Computed values

[HSE06 hybrid DFT] Al3NAs2 [I-4m2, No. 119], under 8 GPa: computed direct gap Eg,dir = 1.207 eV
[HSE06 hybrid DFT] HgMg3Se3Te [P3m1]: computed direct gap Eg,dir = 1.300 eV, hole effective mass mh* harmonically averaged over directions = 0.290 m_0
[SCAN] chalcopyrite ZnSiP2: computed direct gap Eg,dir = 1.555 eV [experimental value: smallest direct gap = 2.96 eV (298 K)]
[DFT-LDA] InGa4P2As3 [R3m, No. 160]: computed direct gap Eg,dir = 0.338 eV
[N12] PbSn4SeTe4 [I4mm, No. 107]: computed direct gap Eg,dir = 0.359 eV
[mTASK] Pb2SnBr6 [R-3m, No. 166], under 3 GPa: computed direct gap Eg,dir = 3.537 eV
[r2SCAN meta-GGA] Sc2YAl2N5 [R-3m, No. 166]: computed direct gap Eg,dir = 1.839 eV
[EV93] ordered Mg0.625Hg0.375S [P3m1, No. 156]: computed direct gap Eg,dir = 1.236 eV
[evGW0@r2SCAN] Al7N3Sb4 [R3, No. 146]: computed direct gap Eg,dir = 1.558 eV
[DD-RSH-CAM] Mg2Zn3CdS2Se4 [P1], -1.5% biaxial strain in the (100) plane: computed direct gap Eg,dir = 3.521 eV
[DFT (PBEsol)] Ba2CdWO6 [I4/m, No. 87], under 2 GPa: computed direct gap Eg,dir = 3.373 eV
[LDA (VWN)] TeO2 [C2/c, No. 15]: computed direct gap Eg,dir = 3.085 eV [experimental value: TeO2 (alpha-TeO2 (paratellurite), P41212): smallest direct gap = 3.79 eV (powder, diffuse reflectance spectroscopy)]
[r2SCAN meta-GGA] Sr4Ta2O9 [P63/m, No. 176]: computed direct gap Eg,dir = 4.946 eV
[TASK] Ca3AlGa2Si2NbO14 [C2], +1% uniaxial strain along [100]: computed direct gap Eg,dir = 4.944 eV
[TASK] Al4N3P [Pm, No. 6]: computed direct gap Eg,dir = 1.834 eV
[HSE06@PBE] K2PtBr4 [P4/mmm, No. 123], constrained to the K2PtCl4 lattice: computed direct gap Eg,dir = 2.594 eV
[HSE06 hybrid DFT] KSeO2F [P21/m], +1.6% uniaxial strain along [100]: computed direct gap Eg,dir = 5.225 eV, strain-induced change in total energy = 0.520 meV atom⁻¹, stress along the uniaxial loading direction (positive for tension) = 0.506 GPa
[DFT-LDA] Ca3BeN2O [P4/mmm, No. 123]: computed direct gap Eg,dir = 1.443 eV
[DD-r2SCANH] K4OBrI [I4mm, No. 107]: computed direct gap Eg,dir = 3.993 eV
[HSE06 hybrid DFT] Mg3CdSe2Te2 [R3m]: computed direct gap Eg,dir = 2.076 eV, hole effective mass mh* harmonically averaged over directions = 0.441 m_0
[r2SCAN+D3(BJ)] NaRbTeSe [P3m1]: computed direct gap Eg,dir = 1.256 eV
[AM05] CaWO4 [P2/c, No. 13], +1.6% isotropic strain within the (100) plane: computed direct gap Eg,dir = 3.394 eV
[sX-LDA] Sr3BaS4 [Cmmm]: computed direct gap Eg,dir = 2.816 eV
[HSE06 hybrid DFT] MgZn3S2Te2 [R3m, No. 160]: computed direct gap Eg,dir = 1.459 eV, hole effective mass mh* harmonically averaged over directions = 0.315 m_0
[HSE06 hybrid DFT] CdIn4As4S [R3m, No. 160]: computed direct gap Eg,dir = 0.480 eV
[MN12-SX] GaBP2 [P-4m2, No. 115], -1% strain applied along the [001] axis: computed direct gap Eg,dir = 1.441 eV
[DFT-LDA] YGaI4 [C2/m, No. 12]: computed direct gap Eg,dir = 1.092 eV
[HSE06 hybrid DFT] Al2BNP2 [Cm, No. 8], constrained to the Ga2BNP2 lattice: computed direct gap Eg,dir = 1.143 eV
[HSE06 hybrid DFT] BiCuSeO [P4/nmm, No. 129], under 12 GPa: computed direct gap Eg,dir = 1.956 eV
[HSE06 hybrid DFT] KNaCa2Cl2Br4 [Amm2, No. 38]: computed direct gap Eg,dir = 5.660 eV
[DFT-LDA] NaAlO2 [P63/mmc], on the lattice of AgAlO2: computed direct gap Eg,dir = 1.752 eV
[HSEsol] Sc6YGaO12 [R-3, No. 148]: computed direct gap Eg,dir = 6.233 eV